DFT results

Formula & Space group & Case & Method & Result & experiment \\
\hline
Cs4BaSr3Bi4 & No. 121 & +0.8% (001) biaxial strain & HSE06 & cell parameter a 8.373 angstrom; c 17.96 angstrom; density 4.662 g/cm^3; avg. NN distance r_NN 3.578 angstrom; shortest Ba–X distance (X in the first shell) 3.501 angstrom; maximum first-shell bond length around barium 3.501 angstrom & - \\
rhombohedral LaCuO3 & - & - & r2SCAN & cell parameter a 5.487 angstrom; c 13.18 angstrom; density 7.263 g/cm^3; avg. NN distance r_NN 2.052 angstrom; shortest La–X distance (X in the first shell) 2.479 angstrom; maximum first-shell bond length around lanthanum 2.721 angstrom & a = 5.499, c = 13.217 Å (diffraction) \\
LuCo2Ge2 & No. 139 & -1.5% uniaxial deformation along [001] & r2SCAN & cell parameter a 3.896 angstrom; c 9.845 angstrom; density 9.738 g/cm^3; avg. NN distance r_NN 2.442 angstrom; shortest Ge–X distance (X in the first shell) 2.297 angstrom; maximum first-shell bond length around germanium 2.486 angstrom & - \\
InGa2As2Sb & Cm & - & r2SCAN & cell parameter a 18.43 angstrom; unit-cell parameter b 4.224 angstrom; c 8.483 angstrom; density 5.439 g/cm^3; avg. NN distance r_NN 2.536 angstrom; β angle of the conventional unit cell 103.5 degrees & - \\
Ta3Al & Cmcm & - & r2SCAN & cell parameter a 6.216 angstrom; unit-cell parameter b 9.561 angstrom; c 4.668 angstrom; density 13.64 g/cm^3; avg. NN distance r_NN 2.782 angstrom & - \\
RhZn2Ga & No. 194 & - & r2SCAN & cell parameter a 4.180 angstrom; c 7.986 angstrom; density 8.337 g/cm^3; avg. NN distance r_NN 2.504 angstrom & - \\
IrRhZn4Si2 & P-6m2 & - & PBEsol & cell parameter a 4.030 angstrom; c 8.182 angstrom; density 8.843 g/cm^3; avg. NN distance r_NN 2.471 angstrom & - \\
ZrMoS4 & No. 160 & - & r2SCAN+D3(BJ) & cell parameter a 3.362 angstrom; c 36.58 angstrom; density 4.387 g/cm^3; avg. NN distance r_NN 2.488 angstrom & - \\
4H-Ge & - & -0.8% uniaxial deformation along [11-20] & HSE06 & cell parameter a 4.010 angstrom; c 13.17 angstrom; density 5.286 g/cm^3; avg. NN distance r_NN 2.451 angstrom; shortest Ge–X distance (X in the first shell) 2.451 angstrom; maximum first-shell bond length around germanium 2.476 angstrom & unstrained Ge (4-layer polytype, P63/mmc): a = 3.99, c = 13.107 Å (powder X-ray diffraction refinement); unstrained Ge (fcc, Fd-3m): density = 5.32 g/cm³ (293 K) \\
CoAl2 & No. 225 & - & r2SCAN & cell parameter a 5.607 angstrom; density 4.253 g/cm^3; avg. NN distance r_NN 2.428 angstrom; mean nearest-neighbour (NN) distance of aluminum for a coordination number of 4 2.428 angstrom & - \\
CsPbBiCl6 & No. 149 & - & r2SCAN & cell parameter a 7.372 angstrom; c 7.537 angstrom; density 3.566 g/cm^3; avg. NN distance r_NN 2.837 angstrom & - \\
ilmenite-type LiNbO3 & - & - & r2SCAN & cell parameter a 5.209 angstrom; c 14.22 angstrom; density 4.409 g/cm^3; avg. NN distance r_NN 1.936 angstrom; mean nearest-neighbour (NN) distance of lithium for a coordination number of 6 2.196 angstrom & a = 5.212, c = 14.356 Å (diffraction); LiNbO3 (trigonal 3m, R3c): density = 4.64 g/cm³ (single crystal) \\
CrHfAs2 & No. 164 & -1% (0001) biaxial strain & r2SCAN & cell parameter a 3.671 angstrom; c 6.259 angstrom; density 8.646 g/cm^3; avg. NN distance r_NN 2.598 angstrom; shortest Cr–X distance (X in the first shell) 2.559 angstrom; maximum first-shell bond length around chromium 2.559 angstrom & - \\
WTiZrSnS8 & No. 2 & - & r2SCAN & cell parameter a 6.887 angstrom; unit-cell parameter b 7.071 angstrom; c 7.351 angstrom; density 4.357 g/cm^3; avg. NN distance r_NN 2.443 angstrom & - \\
SiP & No. 160 & +1% uniaxial deformation along [1-100] & rev-vdW-DF2 & cell parameter a 3.554 angstrom; c 22.71 angstrom; density 2.383 g/cm^3; avg. NN distance r_NN 2.282 angstrom; shortest Si–X distance (X in the first shell) 2.282 angstrom; maximum first-shell bond length around silicon 2.371 angstrom & unstrained SiP (Cmc21): density = 2.4 g/cm³ (powder) \\
BiScSeTe2 & No. 166 & - & r2SCAN+rVV10 & cell parameter a 4.155 angstrom; c 61.31 angstrom; density 6.393 g/cm^3; avg. NN distance r_NN 2.918 angstrom & - \\
rutile GeO2 & - & +1% uniaxial deformation along [001] & r2SCAN & cell parameter a 4.399 angstrom; c 2.907 angstrom; density 6.176 g/cm^3; avg. NN distance r_NN 1.890 angstrom; shortest O–X distance (X in the first shell) 1.890 angstrom; maximum first-shell bond length around oxygen 1.902 angstrom & unstrained GeO2 (P42/mnm): a = 4.396 Å (298 K, X-ray powder diffraction); unstrained GeO2 (tetragonal, P42/mnm): density = 6.24 g/cm³ \\
wolframite-type InVO4 & No. 13 & +0.75% (100) biaxial strain & r2SCAN & cell parameter a 4.704 angstrom; unit-cell parameter b 5.674 angstrom; c 4.979 angstrom; density 5.746 g/cm^3; avg. NN distance r_NN 1.834 angstrom; shortest In–X distance (X in the first shell) 2.083 angstrom & unstrained InVO4 (phase not stated): density = 4.61 g/cm³ (crystalline phase) \\
SnSi5 & No. 119 & external pressure of 3 GPa & r2SCAN & cell parameter a 3.927 angstrom; c 16.75 angstrom; density 3.331 g/cm^3; avg. NN distance r_NN 2.381 angstrom; shortest Si–X distance (X in the first shell) 2.350 angstrom; maximum first-shell bond length around silicon 2.523 angstrom & - \\
HfPt2Ga & No. 194 & - & r2SCAN & cell parameter a 4.272 angstrom; c 8.606 angstrom; density 15.59 g/cm^3; avg. NN distance r_NN 2.644 angstrom; shortest Hf–X distance (X in the first shell) 2.831 angstrom; maximum first-shell bond length around hafnium 3.273 angstrom & - \\
hexagonal BaBr2 & - & +3% uniaxial deformation along [1-100] & r2SCAN & cell parameter a 8.713 angstrom; c 4.842 angstrom; density 4.749 g/cm^3; avg. NN distance r_NN 3.311 angstrom; shortest Br–X distance (X in the first shell) 3.227 angstrom; maximum first-shell bond length around bromine 3.947 angstrom & unstrained BaBr2 (Pnma): density = 4.8 g/cm³ (298 K) \\
HfZr2Co3Zn3In3 & No. 44 & +1% (001) biaxial strain & r2SCAN & cell parameter a 4.541 angstrom; unit-cell parameter b 13.62 angstrom; c 6.262 angstrom; density 9.249 g/cm^3; avg. NN distance r_NN 2.741 angstrom; shortest Hf–X distance (X in the first shell) 2.726 angstrom & - \\
wolframite-type GaTaO4 & P2/c & -1% uniaxial strain along [100] & r2SCAN & cell parameter a 4.548 angstrom; unit-cell parameter b 5.597 angstrom; c 4.982 angstrom; density 8.240 g/cm^3; avg. NN distance r_NN 1.924 angstrom; shortest Ga–X distance (X in the first shell) 1.950 angstrom & GaTaO4 (P2/c): a = 4.592, b = 5.569, c = 4.965 Å (powder, Rietveld refinement, on the paper's own axes) \\
HfPt3S8 & P-3m1 & +1.5% biaxial strain in the (0001) plane & r2SCAN+D3(BJ) & cell parameter a 3.620 angstrom; c 20.78 angstrom; density 7.184 g/cm^3; avg. NN distance r_NN 2.436 angstrom; shortest Pt–X distance (X in the first shell) 2.400 angstrom; maximum first-shell bond length around platinum 2.406 angstrom & - \\
SiSeS & No. 10 & - & r2SCAN+D3(BJ) & cell parameter a 5.835 angstrom; unit-cell parameter b 3.380 angstrom; c 6.043 angstrom; density 3.878 g/cm^3; avg. NN distance r_NN 2.357 angstrom; β angle of the conventional unit cell 91.10 degrees & SiSeS (phase not stated): density = 2.67 g/cm³ (orthorhombic, shock-synthesised, X-ray density) \\
SrPb2SiCl2 & No. 71 & - & r2SCAN+rVV10 & cell parameter a 4.244 angstrom; unit-cell parameter b 6.465 angstrom; c 13.48 angstrom; density 5.397 g/cm^3; avg. NN distance r_NN 2.840 angstrom & - \\
RbCsMgBrCl3 & No. 107 & - & HSE06 & cell parameter a 5.087 angstrom; c 17.35 angstrom; density 3.173 g/cm^3; avg. NN distance r_NN 2.824 angstrom; shortest Mg–X distance (X in the first shell) 2.470 angstrom; maximum first-shell bond length around magnesium 2.717 angstrom & - \\
CuMg3Zn2 & No. 38 & - & r2SCAN & cell parameter a 4.321 angstrom; unit-cell parameter b 8.356 angstrom; c 5.843 angstrom; density 4.206 g/cm^3; avg. NN distance r_NN 2.624 angstrom; mean nearest-neighbour (NN) distance of copper for a coordination number of 12 2.912 angstrom & - \\
GaAl2P3 & No. 44 & +2% uniaxial deformation along [100] & r2SCAN & cell parameter a 3.943 angstrom; unit-cell parameter b 11.59 angstrom; c 5.412 angstrom; density 2.908 g/cm^3; avg. NN distance r_NN 2.367 angstrom; shortest Al–X distance (X in the first shell) 2.366 angstrom & - \\
PtSiS & Pca21 & at 5 GPa & r2SCAN & cell parameter a 5.743 angstrom; unit-cell parameter b 5.824 angstrom; c 5.691 angstrom; density 8.906 g/cm^3; avg. NN distance r_NN 2.253 angstrom; shortest S–X distance (X in the first shell) 2.201 angstrom & - \\
In2GaN3 & No. 164 & - & r2SCAN & cell parameter a 3.196 angstrom; c 7.856 angstrom; density 8.158 g/cm^3; avg. NN distance r_NN 2.240 angstrom; shortest In–X distance (X in the first shell) 2.297 angstrom; maximum first-shell bond length around indium 2.313 angstrom & - \\
γ-CuBr & F-43m & at 1.5 GPa & HSE06 & cell parameter a 5.673 angstrom; density 5.218 g/cm^3; avg. NN distance r_NN 2.457 angstrom; shortest Br–X distance (X in the first shell) 2.457 angstrom; maximum first-shell bond length around bromine 2.457 angstrom; volume change -3.577 % & CuBr (γ, F-43m) at ambient pressure: density = 5.132 g/cm³ (289 K, pycnometry); CuBr (γ, zincblende, F-43m) at ambient pressure: a = 5.679 Å (293 K) \\